Within HSE06+D3, chalcopyrite MgSnSb2 is found to have a cell volume per atom of 33 Å^3/atom.
β-GaSe was studied in vdW-DF-cx, where its cell volume per atom equals 25 Å^3/atom. In experiments on it, the volume is 24.13 Å³/atom (diffraction).
KSiTe2 (space group P-421c) was studied in r²SCAN+rVV10, where its cell volume per atom equals 37 Å^3/atom.
Within r²SCAN+U, Ba6Cm2Mo3O18 (space group R-3) is found to have a cell volume per atom of 15 Å^3/atom.